DFT results

HfC (space group P63mc); hybrid DFT (HSE06); computed electronic gap between occupied and empty levels: 0.134 eV
Zr3HfO8 (space group No. 121); PET-OMAD-S (machine-learned potential); mean atomic volume: 11.0 A^3/atom
GaInSe2 (space group No. 6), ultrathin sheet, 1-layer; PBE+D3(BJ); mean distance to the closest neighbouring atom: 2.531 Å; thickness between the outermost atoms: 5.265 Å; unit-cell parameter a: 3.890 Å; lattice parameter b: 13.50 Å
γ-copper(I) iodide; PET-OMat-S (machine-learned potential); mean atomic volume: 27.9 A^3/atom [lab value: volume = 27.74 Å³/atom (diffraction)]
PdNiSi2 (space group Pmn21), neutral Ni vacancy, 32-atom cell; DFT (PBE); density of electronic states g(E) within roughly 0.4 eV on either side of the Fermi level: 0.303 states/eV per atom
ZrTiSi2 (space group Pmn21), (100) surface, 5.6 Å film; DFT (LDA); E_vac − E_F: 4.13 eV
calcite calcium carbonate, N dopant on an O site, site fraction 1/24; DFT (r2SCAN) (remark: doubtful); largest on-site spin moment: 0.372 Bohr magnetons
A-lanthanum oxide, (0001) face, d_slab = 12.1 Å; DFT (PBEsol); E_surf: 0.77 J/m2
Cr3AlCd2S8 (space group No. 166); WC; effective mass of electrons: 0.30 m0
SiSSe (space group P3m1), sheet, 2 layers; PBE+D3(BJ) (remark: doubtful); valence band maximum below the vacuum level: 5.91 eV
Ge4H, ultrathin sheet, F substituted for the outermost H atoms; hybrid DFT (HSE06); valence band maximum below the vacuum level: 7.50 eV
MoW3S8 (space group No. 8), ultrathin sheet, 2L; hybrid DFT (HSE06); computed E_g^dir: 2.268 eV [lab value: Mo0.25W0.75S2 (alloy, P63/mmc): band gap = 2.27 eV (1 layer, 300 K, scanning tunnelling spectroscopy)]
cubic diamond (carbon); RPBE; mean atomic volume: 5.8 A^3/atom [lab value: volume = 5.67 Å³/atom (diffraction)]
Al4AgCo (space group No. 166), (11-20) face, d_slab = 6.2 Å; AM05; density of electronic states g(E) within roughly 0.2 eV on either side of the Fermi level: 0.605 states/eV per atom
Zn3Cd2S5 (space group No. 160); DFT (PBE); formation energy from the elements: -0.71 eV/atom
chalcopyrite CuInSe2 (space group I-42d), (110) surface, 6.2 Å film; PET-OMAD-S (machine-learned potential); E_surf: 0.35 J/m2
MgHg2 (space group I4/mmm); DFT (PBEsol); unit-cell parameter a: 3.807 Å; length of lattice vector c: 8.760 Å; crystal density: 11.13 g/cm3; mean distance to the closest neighbouring atom: 2.920 Å; shortest interatomic contact: 2.920 Å [lab value: a = 3.838, c = 8.799 Å (MoSi2 type)]
Ni2STe (space group No. 160), ultrathin sheet, 4L; PBE+D3(BJ) (remark: doubtful); E_vac − E_F: 5.06 eV
SnBi2PbO6 (space group No. 146), Ge dopant on a Bi site (site 2 of 2), site fraction 1/8; WC (remark: doubtful: it includes the strain energy of another functional's geometry); ΔE_sub: 0.65 eV
1T-SnSSe, ultrathin sheet, 2L; DFT (r2SCAN) (remark: doubtful); conduction band minimum below the vacuum level: 5.54 eV
Li2Na2TeSe (space group No. 160), (11-20) face, d_slab = 11.8 Å; HSE06@PBE; computed energy gap: 2.99 eV
Al3GaMg2O8 (space group No. 166); DFT (PBEsol); effective mass of electrons: 0.35 m0
PtIrSi2 (space group No. 11), (010) face, d_slab = 5.4 Å; PW91; E_vac − E_F: 4.86 eV
cuprostibite (dicopper antimonide), -1.5% biaxial strain in the (001) plane; DFT (PBE); density of electronic states g(E) within roughly 0.4 eV on either side of the Fermi level: 0.302 states/eV per atom
InAlSbBi (space group No. 160), (11-20) face, d_slab = 4.6 Å; PBE+D3(BJ); valence band maximum below the vacuum level: 4.49 eV
Al9Nb2Ta (space group No. 71), neutral H interstitial, 36-atom supercell, elemental reference states; DFT (PBEsol); formation enthalpy: 0.47 eV
InSc4N5 (space group No. 139), (110) face, d_slab = 9.0 Å; PET-OMat-S (machine-learned potential); E_surf: 1.01 J/m2
NbSi3C4 (space group No. 160); DFT (PBEsol) (remark: without LO-TO splitting); ω_max(Γ): 820 cm^-1
GaIn2Sc3N6 (space group No. 12), (100) face, d_slab = 9.7 Å; DFT (PBE); mean distance to the closest neighbouring atom: 2.102 Å; slab thickness between the outermost nuclei: 8.055 Å; shortest interatomic contact: 1.978 Å
PtSnSe4 (space group No. 10), Zr dopant on a Sn site, site fraction 1/4; optB88-vdW; ΔE_sub: -2.53 eV
AlInO3 (space group No. 160), (11-20) face, d_slab = 9.7 Å; DFT (r2SCAN) (remark: doubtful: it includes the strain energy of another functional's geometry); E_surf: 1.48 J/m2
W3Ge2Si4 (space group C2/m); DFT (r2SCAN); density of electronic states g(E) within roughly 0.2 eV on either side of the Fermi level: 0.082 states/eV per atom